Calculations on hcp Ni (P63/mmc) with r2SCAN-L yield a N(E) within ~0.4 eV of E<sub>F</sub> of 1.558 states/eV per atom, a spin polarisation in the vicinity of the Fermi level of -75.40 % and a largest on-site spin moment of 0.667 μB. Experimentally, Ni (Fm-3m) has an ordered moment of 0.6 μB (for Ni, reduced to saturation at 0 K).